When SrCaSi (strontium calcium silicide) [F-43m] is calculated with r²SCAN+rVV10, the E_f is -0.5 eV per atom.

When NbRe intermetallic [Fd-3m] is calculated with r2SCAN meta-GGA, the E_f is -0.2 eV per atom.

We ran r2SCAN meta-GGA on Hf5Ga4Pb [Cmcm] and found that its E_f is -0.4 eV per atom.

We ran r2SCAN meta-GGA on Sr2MnSbO6 [I4/m] and found that its E_f is -2.5 eV per atom.

Experimentally, LaMnO3 (Pnma) has a formation enthalpy of -2.954 eV/atom (298.15 K, experimental standard enthalpy). We ran DFT (PBE) on LaMnO3 [Pnma] and found that its E_f is -2.6 eV per atom.

We ran r²SCAN+rVV10 on Ca2Eu3Br4F6 [I4mm] and found that its E_f is -3.5 eV per atom.

When Bi2O3 (P21/c) is measured, the formation enthalpy is -578.2 kJ/mol (298 K). We ran r2SCAN meta-GGA on bismuth oxide [Cmc21] and found that its E_f is -1.2 eV per atom.

We ran r2SCAN meta-GGA on Na4(O2)3 [I-4m2] and found that its E_f is -1.0 eV per atom.

Measurements on Ag2Te (monoclinic, P21/c) find a formation enthalpy of -36 kJ/mol (298 K). When Ag2Te [Pn-3m] (no spin) is calculated with r²SCAN+rVV10, the E_f is 0.2 eV per atom.

When MnTi2I6 [P-31m] is calculated with r²SCAN+U+rVV10, the E_f is -1.0 eV per atom.

When ScCo5 [F-43m] is calculated with r2SCAN meta-GGA, the E_f is -0.1 eV per atom.

We ran r²SCAN+U on La3Mn2As2F7 [P4mm] and found that its E_f is -3.1 eV per atom.

We ran r²SCAN+U+rVV10 on MgMn3NCl5 [P21/m] and found that its E_f is -1.4 eV per atom.

When TlAuS2 (thallium gold sulfide) [P4/mbm] is calculated with r2SCAN meta-GGA, the E_f is -0.2 eV per atom.

We ran r²SCAN+rVV10 on LiVF3 (lithium vanadium fluoride) [R32] and found that its E_f is -3.1 eV per atom.

When BaB2O3F2 [R32] is calculated with DFT (PBE), the E_f is -2.8 eV per atom.